Task: estimate the r²SCAN result for Pd5Fe (No. 65).
Answer: degree of elongation of the equilibrium particle shape 1.01, equilibrium morphology flatness 1.06, average surface energy γ_avg of the Wulff particle 1.66 J m-2, E_form (5 nm NP) 0.058 eV atom⁻¹ and ECS sphericity 0.94

Task: estimate the r²SCAN result for Ba2ZnWO6 (Fm-3m).
Answer: calculated VBM–CBM gap 3.44 eV

Task: estimate the r²SCAN result for a (011) slab of Nb2HfC2 (No. 71).
Answer: surface energy 2.61 J m-2

Q: What does r²SCAN with spin-orbit coupling give for HgGa4Sb4Te (R3m)?
A: The E_inv (r2SCAN, negative for inverted bands) is -0.01 eV.

Task: estimate the r²SCAN result for chalcopyrite GaCuS2 (non-spin-polarized).
Answer: V/N 18.6 Å³/atom
Experiment gives GaCuS2 (I-42d) a volume of 18.72 Å³/atom (diffraction).

Q: What does r²SCAN+rVV10 give for double perovskite ReBa2NaO6?
A: The magnetization M is 0.00 Bohr magnetons per atom.

Q: What does r²SCAN give for the (11-1) surface of Ca2Bi2O5 (P-1) (remark: perhaps lowered by a distortion)?
A: The surface energy is 0.55 J m-2.

Q: What does a fit to the RPA's screening (on r²SCAN's bands) give for Sb2OF8 (No. 13)?
A: The inverse screening radius is 1.38 Å⁻¹.

Task: estimate the r²SCAN+rVV10 result for MgBa2Li3Sb4 (No. 115).
Answer: ρ_calc 5.02 g/cm^3, energy above the lowest-energy combination of other phases -27 meV per atom, atomisation energy per atom 3.21 eV atom⁻¹ and Fermi-level density of states 0.08 per eV per atom

Q: What does r²SCAN give for the (201) surface of Ti2ReB2 (P4/mbm) (remark: on (201), O next to Re and Ti, H to Ti)?
A: The activation barrier Ea for H2O(ads) dissociation calculated with the r2SCAN functional is 0.15 eV and the r2SCAN TS energy for H2O dissociation relative to the gas-phase molecule and clean surface is -0.761 eV.

Task: estimate the GGA-PBEsol result for NbPtGe (Pnma).
Answer: ΔEf -0.59 eV atom⁻¹

Q: What does r²SCAN give for Sc8As4S3 (No. 12)?
A: The calculated VBM–CBM gap is 0.00 eV.

Task: estimate the r²SCAN result for a (100) slab of PbPd5Si (No. 123).
Answer: surface energy 1.43 J m-2

Q: What does r²SCAN+rVV10 give for CuMg2AlSe4 (I-4)?
A: The magnetization M is 0.00 Bohr magnetons per atom.

Q: What does r²SCAN give for Ir2Tc (No. 63)?
A: The bulk modulus B is 371 GPa.

Q: What does r²SCAN give for Li3Sr2Sn5 (Ibam)?
A: The ΔEf is -0.52 eV atom⁻¹.

Task: estimate the r²SCAN result for Zr3Ca2O8 (No. 12).
Answer: ρ_calc 4.30 g/cm^3, energy above the lowest-energy combination of other phases 59 meV per atom and atomisation energy per atom 6.95 eV atom⁻¹

Q: What does r²SCAN give for parkerite (Bi2Ni3S2)?
A: The V/N is 18.4 Å³/atom.
Experiment gives it a volume of 18.28 Å³/atom (diffraction).

Task: estimate the r²SCAN result for chalcopyrite LiInSe2 (I-42d).
Answer: calculated smallest direct gap 2.12 eV
Experiment gives LiInSe2 (orthorhombic, Pna21) a band gap of 2.86 eV (direct).

Task: estimate the r²SCAN result for Sr7PbMn4Sb4O24 (I-4).
Answer: highest magnetic moment on any atom 3.25 μ_B, magnetisation μ0M 0.37 T and lowest energy among non-FM spin configurations, referenced to FM 3 meV per magnetic atom

Task: estimate the r²SCAN+rVV10 result for a (100) slab of Hg4MgS5 (No. 119).
Answer: surface energy 0.44 J m-2

Q: What does r²SCAN give for AlGaN2 (No. 156)?
A: The electronic part of the relative permittivity at the r²SCAN level is 4.75.
Measurements on Al0.5Ga0.5N (alloy, P63mc) find an electronic permittivity of 4.4 (film, in the basal plane, infrared ellipsometry).

Task: estimate the r²SCAN+rVV10 result for MoCd7Hg8Te8S8 (No. 1).
Answer: ΔEf -0.30 eV atom⁻¹

Q: What does HSE06+D3 give for Zr3Te4S2 (P3m1)?
A: The ρ_calc is 6.05 g/cm^3 and the energy above the lowest-energy combination of other phases is 45 meV per atom.